Computed values

Task: estimate the PBE0 result for zinc-blende GaAs (F-43m).
Answer: theoretical band-gap energy 1.27 eV
Measurements on it find a band gap of 1.42 eV (sphalerite, 298 K).

Task: estimate the HSE06@PBE result for Pb2SnZrO6 (P4/mmm, tetragonal).
Answer: theoretical min. direct gap 3.567 eV

Task: estimate the DFT (LDA) result for ordered W0.5Mo0.5Se2 (P-6m2, hexagonal) ((0001) biaxial strain, ε = -1.2%).
Answer: theoretical min. direct gap 1.462 eV
In experiments on unstrained W0.5Mo0.5Se2 (alloy, P63/mmc), the smallest direct gap is 1.56 eV (optical absorption at room temperature).

Task: estimate the MACE-MPA-0 (machine-learned potential) result for Co4NiSi10 (I4/m, tetragonal).
Answer: ΔH_f -0.48 eV atom⁻¹

Task: estimate the DFT-PBE result for Pb2TiTaO6 (P4/mmm).
Answer: mean density of states in a window of roughly ±0.2 eV centred on E_F 0.317 states/eV per atom

Task: estimate the DFT-PBEsol result for HfSc3N4 (Pm-3m).
Answer: bulk modulus K 239 GPa

Task: estimate the PBE+D3(BJ) result for ordered WSe0.5Te1.5 (P3m1, trigonal) (P = 4.5 GPa).
Answer: lowest ω_opt(Γ) (< 0 if imaginary) 38.04 cm-1

Task: estimate the vdW-DF-C09 result for IrV2NbO8 (C2/m, monoclinic).
Answer: magnetic moment per atom 0.14 Bohr magnetons per atom